Simulation summary

- orthorhombic InSr3P3 [Pnma]: r2SCAN+rVV10 crystallographic density Dx 4.08 g/cm³, E_hull (compound itself excluded from the hull) -29 meV atom⁻¹, atomisation energy per atom 3.90 eV/atom; vs experimental value: density = 4.06 g/cm³ (orthorhombic, X-ray density)
- TiTeSe [P3m1]: optB86b-vdW E_form -0.93 eV/atom
- cubic CaSrLi2H6 [Fm-3m]: DFT-HSE06 calculated electronic band gap 2.49 eV
- Zr2AlN [P63/mmc], (10-11) surface: r2SCAN+rVV10 surface energy σ 1.97 J/m^2
- Li3OI [Cmcm]: DFT-r2SCAN ion-clamped dielectric constant (r²SCAN) 3.50
- Zn3S2Cl2 [C2]: DFT-r2SCAN cell volume per atom 22.0 A^3/atom
- monoclinic InTlBr4Cl2 [C2]: r2SCAN+rVV10 crystallographic density Dx 4.86 g/cm³, E_hull (compound itself excluded from the hull) 20 meV atom⁻¹, atomisation energy per atom 2.62 eV/atom
- orthorhombic NiBaAs [Cmce]: DFT-PBEsol crystallographic density Dx 6.37 g/cm³
- Si3As2I3 [P-3]: HSE06+D3 calculated electronic band gap 2.30 eV
- orthorhombic Al4NiNd [Cmcm]: DFT-r2SCAN cell volume per atom 17.8 A^3/atom
- rhombohedral Li4TeI2 [R-3m]: DD-RSH-CAM with spin-orbit coupling calculated electronic band gap 4.90 eV
- RhVO4 [Cmcm]: DFT-r2SCAN E_hull (compound itself excluded from the hull) -41 meV atom⁻¹
- Ba2MnO3 [C2/c]: r2SCAN+U cell volume per atom 17.8 A^3/atom; vs experimental value: Ba2MnO3 (Cc): volume = 17.88 Å³/atom (diffraction)
- chabazite-type SiO2 with 8 bridging CF2 groups: our DFT code (PBE-D4) ε(0) 3.29, H2O binding energy (BE) 52.1 kJ mol⁻¹, mass per unit volume 1.84 g/cm³
- 0.68-micrometre layer of AlInP2 containing 1 × 10¹⁵ dopant atoms per cubic centimetre: VASP (mBJ) VBD 51.0 V, threshold energy for electron-initiated impact ionization 3.42 eV, electron drift velocity at breakdown 0.565 10⁷ cm/s
- orthorhombic Al6AcBa [Pmm2], H interstitial: DFT-r2SCAN binding energy of a single interstitial H atom 0.60 eV, partial atomic volume of a single added H atom -1.1 Å3, net spin moment change of the simulation cell after inserting one hydrogen atom 0.00 μ_B
- tetragonal Zn5Co4Ge3 [P4mm]: DFT-r2SCAN E_form 0.01 eV/atom
- GaSb (dopant: Zn, doping density: 10^20.6/cm³, growth: 700 °C at anion share 0.8): VASP (PBEsol with hybrid band edges) log₁₀ of the free-hole density nh in cm⁻³ 20.57
- B2 AlRu: DFT-r2SCAN E_form -0.72 eV/atom; vs experimental value: formation enthalpy = -120 kJ/mol, or -0.64 eV/atom
- MoC/2.2 nm HfO2/0.5 nm SiO2 gate stack whose O layer contains 1 C and 2 N: Tsu-Esaki tunnelling with the PBEsol/HSE06 barrier and PBEsol band mass log10 of the gate leakage current density -4.57 A/cm²
- Na3VO4 [Pnma], compare: structure: DFT-PBEsol V_PBEsol 12.53 A^3/atom, E_f (PBEsol) -2.152 eV/atom; vs experimental value: Na3VO4 (phase not stated): formation enthalpy = -1763.5 kJ/mol, or -2.2847 eV/atom (298 K)
- La3Co4Ge2Si2 [Immm]: DFT-r2SCAN site magnetic moment (max.) 1.46 μ_B, Js 0.03 T, Fermi-level spin polarization magnitude 12 %
- half-Heusler PbNiHf: DFT-HSE06 calculated electronic band gap 0.29 eV
- monoclinic Na2Si4O9(001) slab [C2]: r2SCAN+rVV10 surface energy σ 0.48 J/m^2
- Au3Pd/Re/Os(0001), 0 °C: RPBE harmonic vibrations atop M–CO stretch frequency 369 1/cm
- TiN/AlN/GaN heterostructure at a strain of +0% with a nine-monolayer AlN barrier and In in channel plane 4: our DFT code (LDA) (remark: planes in order from the GaN) sheet electron density 19.3 10¹²/cm², barrier height (mean) 2.00 eV, minimum nitride-plane buckling 0.55 angstrom, 2DEG depth 7.50 angstrom, subband splitting ΔE 1.01 eV
- cation-first InAs-on-GaInAs2 heterojunction at a strain of +0.25%: our DFT code (r2SCAN) (remark: positive if it keeps its carrier in the second material) valence band offset -0.113 eV, ΔEc -0.0709 eV
- tetragonal AgMgSrNa [P4/nmm]: DFT-r2SCAN magnetization M 0.00 μB per atom
- MoS2 (dopant: Nb, doping density: 10^19.3/cm³, growth: 800 °C at anion share 1): VASP (PBEsol) log₁₀ of the free-hole density nh in cm⁻³ 18.78, log10 concentration at the solubility limit (at./cm³) 20.70, supersaturation Δμ -0.749 eV
- fluorite-type LuH2: DFT-PBE E_form -0.66 eV/atom; vs experimental value: formation enthalpy = -208 kJ/mol
- orthorhombic Al4MgBa2Si [Pmmn]: DFT-PBE E_form -0.27 eV/atom
- Na2HfO3 [C2/c]: DFT-r2SCAN calculated electronic band gap 5.45 eV